BLYP predicts that α-beryllium hydride has an elastic constant C33 of 80.8 GPa, an elastic constant C44 of 30.9 GPa and an elastic constant C66 of 18.0 GPa.

r²SCAN predicts that marcasite iron ditelluride has an atomic volume of 21.2 A^3/atom. Experimentally, it has a volume of 21.44 Å³/atom (diffraction).